Calculated properties

Crystal  Symmetry  System  Theory  Remark  Result  lab value
hexagonal La2O3  P-3m1  P on the O site (4-fold site), P doping level: 11.1%  HSE06+D4  -  computed maximum gap around the Fermi energy 2.805 eV; computed energy of the lowest unoccupied state relative to the highest occupied state 0.000 eV; total magnetization of the cell 1 μB; largest local magnetic moment (spin contribution) 0.517 μB  undoped La2O3 (P-3m1): band gap 5.4 eV
ordered In0.5Al0.5Sb  P-4m2  neutral In on the Al site, cell size N_atoms = 32  B3LYP  -  computed maximum gap around the Fermi energy 1.879 eV; computed energy of the lowest unoccupied state relative to the highest occupied state 1.879 eV  -
ordered Mg0.8Zn0.2O  R-3m  neutral O vacancy (site 2 of 3), cell size N_atoms = 40  DFT-PBEsol  -  computed maximum gap around the Fermi energy 1.312 eV; computed energy of the lowest unoccupied state relative to the highest occupied state 1.038 eV  -
Ga2AlPAs2  P3m1  neutral Cu interstitial, 24-atom cell  PBE0  doubtful  computed maximum gap around the Fermi energy 1.187 eV; total magnetization of the cell 0.497 μB; largest local magnetic moment (spin contribution) 0.030 μB  -
ZrGeO4  I41/a  -  LAK  -  computed maximum gap around the Fermi energy 4.819 eV; computed energy of the lowest unoccupied state relative to the highest occupied state 4.819 eV  -
wurtzite AlN  P63mc  P substituting for N, 1 in 18  PBE0  -  computed maximum gap around the Fermi energy 4.976 eV; computed energy of the lowest unoccupied state relative to the highest occupied state 4.976 eV  undoped AlN (wurtzite, P63mc): band gap 6.2 eV (298 K)
BaTiO3  Pm  -  hybrid DFT (HSE06)  -  computed maximum gap around the Fermi energy 3.567 eV; computed energy of the lowest unoccupied state relative to the highest occupied state 3.567 eV  BaTiO3 (P4mm): band gap 3.3 eV (n-type)
ordered Sn0.5Si0.5O2  Cmmm  N on the O site (3-fold site), 1-in-16 replacement  DFT-PBEsol  -  computed maximum gap around the Fermi energy 1.409 eV; computed energy of the lowest unoccupied state relative to the highest occupied state 0.463 eV  -
Na2SeO4  Fddd  neutral Na interstitial, cell size N_atoms = 28  HSEsol  doubtful  computed maximum gap around the Fermi energy 1.988 eV  -
SnSi5C6  P31m  N on the C site (site 2 of 3), 1-in-18 replacement  vdW-DF-C09  -  computed maximum gap around the Fermi energy 2.454 eV; computed energy of the lowest unoccupied state relative to the highest occupied state 0.000 eV  -
SbPO4  P21/m  Sn on the P site, 1-in-4 replacement  PBE+D3(BJ)  -  computed maximum gap around the Fermi energy 1.694 eV; computed energy of the lowest unoccupied state relative to the highest occupied state 0.000 eV  -
SiO2  P1  N substituting for O (site 3 of 8), 1 in 16  DFT (r2SCAN)  -  computed maximum gap around the Fermi energy 3.844 eV; computed energy of the lowest unoccupied state relative to the highest occupied state 1.802 eV  undoped SiO2 (quartz, P3121): band gap 9.0 eV (approximate)
Mg2ZnSSe2  I-4m2  As on the Zn site, As doping level: 11.1%  DFT-PBE  -  computed maximum gap around the Fermi energy 1.107 eV; computed energy of the lowest unoccupied state relative to the highest occupied state 0.000 eV  -
CaZn2As2  P-3m1  Mg on the Zn site, 1-in-12 replacement  DFT (r2SCAN)  -  computed maximum gap around the Fermi energy 0.891 eV; computed energy of the lowest unoccupied state relative to the highest occupied state 0.891 eV  -
Li2GaAlO4  C2/m  -  hybrid DFT (HSE06)  -  computed maximum gap around the Fermi energy 6.643 eV; computed energy of the lowest unoccupied state relative to the highest occupied state 6.643 eV  -
GaAlAsP  Pm  Si on the P site (site 3 of 4), 1-in-12 replacement  DFT-PBEsol  -  computed maximum gap around the Fermi energy 1.067 eV; computed energy of the lowest unoccupied state relative to the highest occupied state 0.000 eV  -
Cs2FI  P4/mbm  S on the I site, 1-in-8 replacement  HSE06@PBE  -  computed maximum gap around the Fermi energy 2.144 eV; computed energy of the lowest unoccupied state relative to the highest occupied state 1.917 eV; total magnetization of the cell 1 μB; largest local magnetic moment (spin contribution) 0.419 μB  -
ordered AlP0.25As0.75  Pmm2  biaxially strained by -2.4% in the (001) plane  hybrid DFT (HSE06)  -  computed maximum gap around the Fermi energy 1.737 eV; computed energy of the lowest unoccupied state relative to the highest occupied state 1.737 eV  -
ordered Li2S0.5Se0.5  R-3m  As on the S site, As doping level: 14.3%  PBE+D3  -  computed maximum gap around the Fermi energy 2.610 eV; computed energy of the lowest unoccupied state relative to the highest occupied state 0.355 eV  -
Pb5S3Se2  C2/m  neutral Pb vacancy (site 3 of 3), 30-atom cell  DFT (LDA)  -  computed maximum gap around the Fermi energy 0.554 eV; computed energy of the lowest unoccupied state relative to the highest occupied state 0.000 eV  -
CdZnSnO4  Imma  neutral Zn vacancy, cell size N_atoms = 28  hybrid DFT (HSE06)  -  computed maximum gap around the Fermi energy 1.598 eV; computed energy of the lowest unoccupied state relative to the highest occupied state 0.000 eV; total magnetization of the cell 2 μB; largest local magnetic moment (spin contribution) 0.384 μB  -
ordered Cd0.6Hg0.4S  R3m  neutral S on the Hg site (site 2 of 2), cell size N_atoms = 30  DFT (LDA)  -  computed maximum gap around the Fermi energy 0.307 eV; computed energy of the lowest unoccupied state relative to the highest occupied state 0.307 eV  -
In3GaSe2S2  P3m1  -  PBE+D3(BJ)  -  computed maximum gap around the Fermi energy 0.667 eV; computed energy of the lowest unoccupied state relative to the highest occupied state 0.667 eV  -
1T-SnSe2  P-3m1  In substituting for Sn, 1 in 9  r2SCAN+D3(BJ)  doubtful: the moment doesn't fit the electron count, so bands are partly filled on this k-mesh  computed maximum gap around the Fermi energy 0.418 eV; computed energy of the lowest unoccupied state relative to the highest occupied state 0.000 eV  undoped SnSe2 (P-3m1): band gap 1.02 eV
WCrSe4  P-6m2  -  hybrid DFT (HSE06)  -  computed maximum gap around the Fermi energy 0.820 eV; computed energy of the lowest unoccupied state relative to the highest occupied state 0.820 eV  -
GaAl2N3  Cm  Ge on the Ga site (site 2 of 2), 1-in-6 replacement  DFT-PBE  -  computed maximum gap around the Fermi energy 2.827 eV; computed energy of the lowest unoccupied state relative to the highest occupied state 0.000 eV  GaAl2N3 (alloy, P63mc): band gap 4.87 eV (film, optical transmittance and reflectance)
SnSiGeO6  P1  -  hybrid DFT (HSE06)  -  computed maximum gap around the Fermi energy 4.933 eV; computed energy of the lowest unoccupied state relative to the highest occupied state 4.933 eV  -
HfZrSi2O8  I-4m2  neutral O interstitial, cell size N_atoms = 36  HSE06@PBE  -  computed maximum gap around the Fermi energy 6.204 eV; computed energy of the lowest unoccupied state relative to the highest occupied state 6.204 eV  -
Sb2Se2Te  -  sheet, under -1.6% of biaxial strain in its plane  hybrid DFT (HSE06)  -  computed maximum gap around the Fermi energy 1.065 eV; computed energy of the lowest unoccupied state relative to the highest occupied state 1.065 eV  -
SnGeSi2O8  Pm  Bi substituting for Sn, 1 in 4  PBE0  -  computed maximum gap around the Fermi energy 1.958 eV; computed energy of the lowest unoccupied state relative to the highest occupied state 0.000 eV  -
ordered Sn0.2Si0.8C  R3m  neutral C on the Si site (site 4 of 4), cell size N_atoms = 30  PBE0  doubtful: the step to a band edge, which was taken from another method's bands, may not hold here  computed maximum gap around the Fermi energy 1.819 eV; computed energy of the lowest unoccupied state relative to the highest occupied state 1.819 eV  -
niningerite (MgS)  -  neutral interstitial O, cell size N_atoms = 32  revTPSS  -  computed maximum gap around the Fermi energy 2.964 eV; computed energy of the lowest unoccupied state relative to the highest occupied state 2.964 eV  -